Computed values

## orthorhombic In₂ZnPdPt₂Hf₃ (Amm2), (010) face, 12.9 Å film
HSE03 results
remark: doubtful: it includes the strain energy of another functional's geometry
surface energy γ: 1.8 J/m2

## monoclinic ZnNaKSe₂ (C2/c), (001) face, 10.8 Å film
DFT (LDA) results
remark: doubtful: it includes the strain energy of another functional's geometry
surface energy γ: 0.4 J/m2

## tetragonal CdBeO₂ (I4̄2d), (110) face, 6.5 Å film
hybrid DFT (HSE06) results
computed energy gap: 3.2 eV

## triclinic Pd₄Ba₂SbS₇ (P1), far pair
r2SCAN+D3(BJ)-ATM results
remark: doubtful: the reference from which the result counts may be unsound
pair interaction energy (negative = attractive): -1.121 eV

## orthorhombic Bi₃PtBa (Pmn2₁)
vdW-DF-C09 results
remark: doubtful: it includes the strain energy of another functional's geometry
ΔHf: -0.5 eV per atom

## WSe₂, substitutional Sc on the W site in a sheet, 14.3% Sc
hybrid DFT (HSE06) results
remark: doubtful
cell spin magnetic moment: 0.500 μ_B

## trigonal Al₂WNb₃C₂ (P3m1), neutral N in an interstitial position, 32-atom cell, from the pure elements
DFT (LDA) results
remark: doubtful: it includes the strain energy of another functional's geometry
E_f: -2.0 eV

## CuAuSn (F-43m), neutral Sn vacancy, 24-atom cell
DFT (LDA) results
remark: doubtful
DOS near EF (about ±0.4 eV): 0.379 states/eV per atom

## hexagonal Zn₄AgSc (P6₃mc)
PET-OMat-S (machine-learned potential) results
ΔHf: -0.2 eV per atom

## trigonal Na₂KCsTe₂ (P3̄m1), (101̄0) face, 18.5 Å film
DFT (r2SCAN) results
EA: 2.5 eV

## cubic Co₂₁Mn₂B₆ (Fm3̄m), substitutional Ga on the B site, 1 in 6
DFT-PBEsol results
ΔE_sub: 2.7 eV

## trigonal PtLaSbO₆ (P312), (112̄0) face, 10.5 Å film
hybrid DFT (HSE06) results
computed Eg^dir: 2.407 eV

## trigonal Ti₂HfC₂N (P3m1)
PET-OMat-S (machine-learned potential) results
G_VRH: 169.3 GPa
Hill Young's modulus EH: 413.4 GPa
c11: 471.2 GPa
c12: 138.7 GPa
c13: 135.0 GPa
c33: 462.2 GPa

## monoclinic Al₃Zn₂La₂ (P2₁/m), neutral vacant Zn site, 28-atom cell, from the pure elements
PET-MAD-S 1.6 (machine-learned potential) results
E_f: 1.2 eV

## cubic Sn₂Sc₆O (Fm3̄m)
hybrid DFT (HSE06) results
DOS near EF (about ±0.2 eV): 0.967 states/eV per atom

## orthorhombic AgAu₂Pd₅ (Pbam), neutral Ag antisite on the Au site, 32-atom cell, from the pure elements
r2SCAN+SOC results
remark: doubtful: it includes the strain energy of another functional's geometry
E_f: 0.1 eV

## rhombohedral Ni₃Co (R3̄m)
DFT (r2SCAN) results
unit-cell parameter a: 2.455 Å
c lattice constant: 24.26 Å
ρ: 9.245 g/cm³
nearest-neighbor distance averaged over all atoms: 2.455 Å
shortest nearest-neighbor distance: 2.455 Å

## orthorhombic Al₅GaCo₆ (Cmmm), (010) face, 12.0 Å film
MACE-MPA-0 (machine-learned potential) results
surface energy γ: 2.1 J/m2

## theta-Ga₂Cu, (001) face, 11.5 Å film
hybrid DFT (HSE06) results
DOS near EF (about ±0.2 eV): 0.328 states/eV per atom

## LaPb (I41/amd), (001) surface, 16.6 Å film
hybrid DFT (HSE06) results
computed energy gap: 0.0 eV

## rhombohedral CuRuW₂Nb₄ (R3̄m), neutral vacant Nb site (next to 3 Cu, 1 Ru and 4 W), 32-atom cell
DFT (r2SCAN) results
avg. 1NN radial relaxation around the defect (+ outward, − inward): -0.042 Å
maximum host-atom displacement Δr_max: 0.100 Å

## AcZn2VN4 (I-42m)
DFT-PBEsol results
elastic-constant Debye temperature TD: 374.5 K

## trigonal Zn₃MgTe₄ (P3m1), (112̄0) face, 10.8 Å film
sX-LDA results
computed energy gap: 2.6 eV
measured: bulk Zn3MgTe4 (alloy, F-43m): band gap = 2.4 eV (UV-vis-NIR transmittance)

## tetragonal TlFe₂S₂ (I4/mmm), substitutional Co on the Fe site, 1 in 10
DFT (LDA) results
remark: doubtful: it includes the strain energy of another functional's geometry
ΔE_sub: 0.3 eV

## rhombohedral Ag₄Pt₃ (R3), neutral N in an interstitial position, 28-atom cell, Ag-rich
DFT (LDA) results
remark: doubtful: it includes the strain energy of another functional's geometry
E_f: 1.0 eV

## orthorhombic Sn₄RhLa₂ (Amm2), (110) face, 8.1 Å film
hybrid DFT (HSE06) results
workfunction: 3.5 eV

## tetragonal AuSrP (I4₁md), (100) face, 4.3 Å film
r2SCAN+D3(BJ) results
EA: 1.6 eV

## Sc2Al3Ge2 (C2/m)
DFT (r2SCAN) results
bulk modulus B0: 94 GPa

## rhombohedral Rh₈La₃Sr (R3m), neutral vacant Rh site (site 1 of 4), 36-atom cell, from the pure elements
hybrid DFT (HSE06) results
remark: doubtful: it includes the strain energy of another functional's geometry
E_f: 1.9 eV

## orthorhombic NiPt₅GeSi₂ (Amm2), (010) face, 17.3 Å film
hybrid DFT (HSE06) results
DOS near EF (about ±0.2 eV): 0.149 states/eV per atom

## trigonal B₃N₂As (P3m1), neutral vacant As site (site 1 of 2), 48-atom cell
HSEsol results
DOS near EF (about ±0.4 eV): 0.048 states/eV per atom

## tetragonal Sn₂Ge₃ (I4₁), neutral Ge interstitial, 30-atom cell
LAK results
DOS near EF (about ±0.4 eV): 0.147 states/eV per atom